Calculations on Hg<sub>Cu</sub> in chalcopyrite BCuS<sub>2</sub> (site fraction 1/8) with DFT-HSE06 yield a computed widest gap near the Fermi level of 2.240 eV and a computed gap between filled and empty levels of 0.000 eV. In experiments on BCuS2 (I-42d), the optical gap is 3.61 eV (at an unstated temperature, by diffuse reflectance, on a powder).
With HISS, we obtain for 2H-CuO<sub>2</sub>Y in P6<sub>3</sub>/mmc a computed widest gap near the Fermi level of 4.515 eV and a computed gap between filled and empty levels of 4.515 eV. In experiments on CuO2Y (phase not stated), the optical gap is 3.5 eV.
With DFT-HSE06, we obtain for Cd<sub>In</sub> in As<sub>3</sub>Ga<sub>4</sub>In<sub>2</sub>Sb<sub>3</sub> in P31m (site fraction 1/6) a computed widest gap near the Fermi level of 0.354 eV and a computed gap between filled and empty levels of 0.000 eV.
Calculations on Br<sub>Se</sub> in Cd<sub>6</sub>S<sub>5</sub>Se in P2/m (site fraction 1/4) with r2SCAN+D4 yield a computed widest gap near the Fermi level of 0.556 eV and a computed gap between filled and empty levels of 0.000 eV.
With DFT-HSE06, we obtain for GeSi<sub>6</sub>Sn in Amm2 a computed widest gap near the Fermi level of 0.680 eV and a computed gap between filled and empty levels of 0.680 eV.
With DFT-HSE06, we obtain for S substituting for I in Rb3OI in P63/mmc (1 in 6) (remark: doubtful: the k-mesh, or the interpolation on it, may be too coarse) a computed widest gap near the Fermi level of 1.521 eV.
With HSE12s, we obtain for CN<sub>2</sub>Zn in C2 a computed widest gap near the Fermi level of 4.980 eV and a computed gap between filled and empty levels of 4.980 eV. In the lab, CN2Zn (I-42d) shows a band gap of 4.32 eV (indirect gap).
With AM05, we obtain for I<sub>S</sub> (site 5 of 7) in Cd<sub>2</sub>S<sub>7</sub>Zn<sub>5</sub> in R3m (site fraction 1/21) a computed widest gap near the Fermi level of 1.238 eV and a computed gap between filled and empty levels of 0.000 eV.
With evGW0@r2SCAN, we obtain for As<sub>O</sub> (site 2 of 3) in O<sub>4</sub>SZn in Pnma (doped with 6.25% arsenic) (remark: doubtful) a computed widest gap near the Fermi level of 3.301 eV.
With PBE0, we obtain for Hg<sub>3</sub>STe<sub>2</sub> in I-4m2 a computed widest gap near the Fermi level of 0.859 eV and a computed gap between filled and empty levels of 0.859 eV.
With DFT-PBEsol, we obtain for Ga substituting for Cd in K2CdAsH in P21/m (1 in 8) a computed widest gap near the Fermi level of 0.895 eV and a computed gap between filled and empty levels of 0.000 eV.
Calculations on a neutral Mg interstitial in Mg2Cd4S5Se in Cm (36-atom cell) with DFT-HSE06 (remark: doubtful) yield a computed widest gap near the Fermi level of 1.717 eV and a net spin moment of the cell of 0.000 μB.
With DFT-HSE06, we obtain for Cd<sub>In</sub> (site 3 of 4) in AlGa<sub>2</sub>In<sub>4</sub>P<sub>7</sub> in R3m (site fraction 1/12) (remark: doubtful) a computed widest gap near the Fermi level of 1.347 eV.
With evGW@r2SCAN, we obtain for Pb<sub>Sn</sub> (site 2 of 2) in GeMgO<sub>6</sub>Sn<sub>2</sub> in R3 (site fraction 1/8) a computed widest gap near the Fermi level of 2.477 eV and a computed gap between filled and empty levels of 2.477 eV.
With DFT-r2SCAN, we obtain for Mg<sub>2</sub>STe<sub>6</sub>Zn<sub>5</sub> in R3m a computed widest gap near the Fermi level of 0.961 eV and a computed gap between filled and empty levels of 0.961 eV.
Calculations on S<sub>O</sub> (next to 2 Hf, 1 Mg and 1 Zn) in HfMgO<sub>4</sub>Zn in Imma (site fraction 1/16) with DD-RSH-CAM yield a computed widest gap near the Fermi level of 5.371 eV and a computed gap between filled and empty levels of 5.371 eV.